Calculated properties

Hf6 In1 Zn1 [P4/mmm, no. 123]
functional: r2SCAN
resistivity–mean free path product along the worst axis: 16.8 ×10⁻¹⁶ Ω m²

Br4 H2 Tm1 Y1 [P-6m2, no. 187]
functional: r²SCAN+rVV10
electron density-of-states effective mass: 5.3 m₀
300 K effective density of conduction-band states N_C: 3.1e+20 cm⁻³
energy difference between the first and second conduction bands: 0.08 eV
hole effective mass m_p*: 1.4 m₀
density of states effective mass of holes: 1.8 m₀
N_V (300 K): 6.3e+19 cm⁻³

Cl6 Cu1 Lu1 Rb2 [Fm-3m, no. 225]
functional: r²SCAN+rVV10
electron density-of-states effective mass: 0.35 m₀
300 K effective density of conduction-band states N_C: 5.2e+18 cm⁻³
energy difference between the first and second conduction bands: 0.18 eV
hole effective mass m_p*: 2.4 m₀
density of states effective mass of holes: 14 m₀
N_V (300 K): 1.3e+21 cm⁻³

Ca1 Co4 Ge6 [I-42m, no. 121]
functional: r2SCAN
average QTAIM charge of Ca: 1.36 e
average QTAIM charge of Co: -0.32 e
average QTAIM charge of Ge: -0.01 e

calcium scandate [Pnma, no. 62]
functional: r2SCAN
m_e*: 1.10 m₀

La2 S2 Se1 [Immm, no. 71]
functional: HSE06
theoretical E_g^dir: 3.06 eV
theoretical energy gap including spin-orbit interaction: 2.99 eV

LiNbO3-type LiUO3
functional: r²SCAN+U
abs(m_spin) on U (SOC): 0.86 Bohr magnetons

Ca1 Ge1 Ir1 [P4/nmm, no. 129]
functional: r2SCAN
imaginary dielectric function ε_2 (interband only) at 3 eV: 7.8
imaginary dielectric function ε_2 (interband only) at 5 eV: 7.1

Al3 Au2 La1 [C2/m, no. 12]
functional: r2SCAN
Fermi-level density of states: 0.32 per eV per atom

Bi1 Sn1 Zr6 [Amm2, no. 38]
functional: r2SCAN
bulk modulus B_0: 104 GPa

ScCrFe [C2/m]
functional: r2SCAN
plasma frequency: 2.73 eV
√⟨v_F²⟩: 2.61 ×10⁵ m/s
ρ·λ: 19.8 ×10⁻¹⁶ Ω m²
smallest intraband plasma frequency: 2.56 eV
maximum plasma frequency: 2.81 eV
product of resistivity and electron mean free path along the most favourable axis: 18.2 ×10⁻¹⁶ Ω m²

Pu3 Rb3 Se8 Tl1 [R-3m, no. 166]
functional: r²SCAN+rVV10
mean atomic volume: 32.7 Å3/atom

UO2At [Cmcm]
functional: r²SCAN+rVV10
m_e*: 3.80 m₀

Ge2 Ni1 Sc2 [C2/m, no. 12]
functional: r2SCAN
average Bader volume of Sc: 11.7 Å^3
average Bader volume of Ni: 16.0 Å^3
average Bader volume of Ge: 22.8 Å^3

As1 Cl15 Zr6 [Im-3m, no. 229]
functional: r2SCAN
m_e*: 1.20 m₀

CoF2 [P42/mnm]
functional: r²SCAN+U
bulk modulus B_0: 116 GPa
experiment: bulk modulus = 104 GPa (at room temperature, by x-ray diffraction under pressure)

Ba2 Pd3 Sn4 Zn1 [P-4m2, no. 115]
functional: r2SCAN
5p orbital population per Ba atom (occupied states): 6.0
occupied Ba 5p band center relative to the Fermi level: -13.43 eV
4d orbital population per Pd atom (occupied states): 9.4
occupied Pd 4d band center relative to the Fermi level: -3.07 eV
3d orbital population per Zn atom (occupied states): 10
occupied Zn 3d band center relative to the Fermi level: -7.44 eV

Y3Mg3Ir2Zn [P-62m]
functional: r2SCAN
DOS at E_F with SOC: 0.55 per eV per atom
binding energy per atom relative to free atoms (SOC included): 4.06 eV per atom

In5 Mg1 Sc6 [Immm, no. 71]
functional: r2SCAN
plasma frequency: 2.75 eV
√⟨v_F²⟩: 3.37 ×10⁵ m/s
ρ·λ: 24.4 ×10⁻¹⁶ Ω m²
smallest intraband plasma frequency: 2.71 eV
maximum plasma frequency: 2.78 eV
product of resistivity and electron mean free path along the most favourable axis: 23.2 ×10⁻¹⁶ Ω m²

Cu2C3S3 [P-1]
functional: r2SCAN
Fermi-level density of states: 0.14 per eV per atom

Cl6 Pu1 Th1 [R-3, no. 148]
functional: r²SCAN+rVV10
N_V (300 K): 6.4e+20 cm⁻³
VB1–VB2 splitting in the spin channel of the VBM: 0.00 eV

Zr2Co [Cmcm]
functional: r2SCAN
mean atomic volume: 18.9 Å3/atom
experiment: Zr2Co (I4/mcm): volume = 18.62 Å³/atom (diffraction)

Bi1 O12 Pa3 Rb4 [Im-3m, no. 229]
functional: r²SCAN shifted to the HSE06 gap+SOC
α_dir(589 nm): 0.00 per μm
maximum theoretical PV efficiency for a 0.5-micrometer-thick absorber (direct absorption only): 5.7 %

O4 Sb2 Sr1 [C2/m, no. 12]
functional: r²SCAN+rVV10
5s orbital population per Sb atom (occupied states): 1.5
normalized first moment of the occupied Sb 5s projected density of states about the VBM: -6.09 eV
5p orbital population per Sb atom (occupied states): 1.6
normalized first moment of the occupied Sb 5p projected density of states about the VBM: -3.18 eV
2p orbital population per O atom (occupied states): 5.1
normalized first moment of the occupied O 2p projected density of states about the VBM: -2.61 eV